Calculated properties

| compound | symmetry | system | theory | result | measured |
|---|---|---|---|---|---|
| orthorhombic GeS | Pnma | - | rev-vdW-DF2 | lattice constant a 10.60 Å; lattice constant b 3.688 Å; lattice constant c 4.279 Å; density 4.157 g/cm³; mean distance to the nearest neighbour 2.458 Å; mean spacing of the layers 5.300 Å | a = 10.44, b = 3.65, c = 4.3 Å (diffraction, on the paper's own axes), density = 4.24 g/cm³ (orthorhombic, single crystal, calculated from X-ray cell) |
| α-PbO | P4/nmm | sheet, 2 layers | HSE06@PBE | calculated band gap 2.86 eV | bulk PbO (tetragonal alpha-PbO (litharge), P4/nmm): band gap = 1.8 eV (single crystal, reflectivity) |
| Ag₂NiSn | P4/nmm, No. 129 | - | PBEsol | volume 16.1 Å³ per atom | - |
| α-quartz SiO2 | P3121 | - | PBE | volume 12.6 Å³ per atom | volume = 12.55 Å³/atom (diffraction) |
| CdBiO2Br | P21/m | (010) surface, 4.2 Å film | PBEsol | surface energy 0.40 J/m² | - |
| Ga₂BAs₃ | P3m1, No. 156 | - | r2SCAN | formation energy -0.15 eV per atom | - |
| Ni₂InSb | Pmn2₁, No. 31 | (100) slab, 7.6 Å film | PBEsol | surface energy 1.25 J/m² | - |
| Sn₂SbCl | R3̄m, No. 166 | - | MACE-MPA-0 (machine-learned potential) | volume 30.6 Å³ per atom | - |